Calculated properties

Q: What does r2SCAN give for Cd7P10 (Fdd2, No. 43)?
A: The average volume per atom is 22 A^3/atom.
In the lab, it shows a volume of 21.49 Å³/atom (diffraction).

Q: What does r2SCAN give for MgPd3O4 (Pm-3n, No. 223)?
A: The average volume per atom is 12 A^3/atom.

Q: What does r2SCAN give for Ba2YMoO6 (Fm-3m, No. 225)?
A: The average volume per atom is 15 A^3/atom.

Task: estimate the r²SCAN+rVV10 result for YCu3Te3 (R-3, No. 148).
Answer: average volume per atom 23 A^3/atom